Computed values

At the MS2 level, CdCu$_{2}$O$_{2}$S$_{2}$Sr$_{2}$ in I4/mmm (remark: doubtful: the gap is so narrow that the bands may be crossed or inverted) shows a calculated band gap of 0.1 eV. At the r²SCAN+D3(BJ)-ATM level, ordered AlAs$_{0.625}$Sb$_{0.375}$ in R3m shows a calculated band gap of 0.9 eV. According to HSE06, Al$_{4}$CuTi$_{5}$ in P4/mmm has a calculated band gap of 0.0 eV. At the HSE12 level, BaCaCu$_{4}$N$_{2}$Si$_{4}$ in Cmmm shows a calculated band gap of 0.0 eV. At the SCAN level, Ir$_{4}$La$_{2}$NbTa$_{3}$ in C222 shows a calculated band gap of 0.0 eV. At the mBJ level, SnC2N2O2 in P-1 shows a calculated band gap of 4.1 eV. At the r²SCAN+SOC level, AgCuAl in Ama2 shows a calculated band gap of 0.0 eV. At the DD-RSH-CAM level, CsKLi$_{2}$Se$_{2}$ in P4mm shows a calculated band gap of 3.9 eV. At the LDA (VWN) level, Cs$_{2}$H$_{4}$Mg in I4/mmm (+2.4% biaxial strain in the (100) plane) shows a calculated band gap of 2.6 eV. At the LDA level, As$_{2}$CaCu$_{4}$ in R-3m shows a calculated band gap of 0.0 eV. At the DD-r²SCANH level, wurtzite AsB in P6$_{3}$mc (+0.5% biaxial strain in the (10-10) plane) shows a calculated band gap of 1.8 eV. As measured, unstrained AsB (zincblende, F-43m) has a band gap of 1.82 eV. According to HSE06, I$_{4}$Na$_{2}$Pb in Cmmm (-1.2% biaxial strain in the (001) plane) has a calculated band gap of 3.5 eV. At the r²SCAN level, Ge$_{2}$LaMg in P4/mmm shows a calculated band gap of 0.0 eV. According to r²SCAN+rVV10, S$_{2}$Ta in R-3m (-2.4% biaxial strain in the (0001) plane, other dimensions held) has a calculated band gap of 0.0 eV. At the HSE06 level, In2GaP2Sb in Cm shows a calculated band gap of 0.6 eV. At the PBEsol level, MgMoO$_{4}$ in P2$_{1}$/c shows a calculated band gap of 4.4 eV. As measured, MgMoO4 (C2/m) has a band gap of 4.97 eV (single crystal, optical absorption edge). At the SCAN0 level, chalcopyrite CuInTe$_{2}$ shows a calculated band gap of 1.6 eV. Measurements on CuInTe2 (I-42d) find a band gap of 1.06 eV. According to HSE12, CuNiPdSi in I-4m2 (on the lattice of PdNiCuGa) has a calculated band gap of 0.0 eV. At the HSE12 level, InLi$_{2}$ in Cmcm shows a calculated band gap of 0.0 eV. According to HSE06, Be$_{3}$HgTe$_{6}$Zn$_{2}$ in P3m1 has a calculated band gap of 1.5 eV. According to HSE06, K2SrLa3Ca6 in I4mm has a calculated band gap of 0.0 eV. At the PBEsol+DMFT level, Ta2CoRu5 in I4/mmm (at 1.5 GPa) shows a calculated band gap of 0.0 eV. At the r²SCAN level, CuMnNi$_{2}$ in C2/c (remark: not the ground state) shows a calculated band gap of 0.0 eV. At the PBEsol level, B3N2P in I-4m2 (at 20 GPa) shows a calculated band gap of 0.9 eV. At the TASK level, CN in Pnnm (+1% uniaxial strain along [010], other dimensions held) shows a calculated band gap of 4.3 eV. According to LDA, ordered Mg$_{0.75}$Zn$_{0.25}$O in Pmm2 (at 8 GPa) has a calculated band gap of 2.1 eV. According to r²SCAN, AlO$_{3}$Pb in P-31m has a calculated band gap of 0.5 eV. At the PBEsol level, Al$_{2}$AsGa$_{4}$P$_{5}$ in Cm shows a calculated band gap of 1.4 eV. According to PBEsol, Au$_{2}$HgS$_{3}$SiTe in Cm (remark: doubtful: the gap is so narrow that the bands may be crossed or inverted) has a calculated band gap of 0.1 eV. At the HSE12s level, orthorhombic GeNi shows a calculated band gap of 0.0 eV. At the PBEsol level, HfSi2C3 in Imm2 shows a calculated band gap of 0.4 eV. At the HSE06+D3(BJ) level, white P in P-1 shows a calculated band gap of 3.3 eV. Experimentally, it has a band gap of 1.9 eV (fibrous red phosphorus).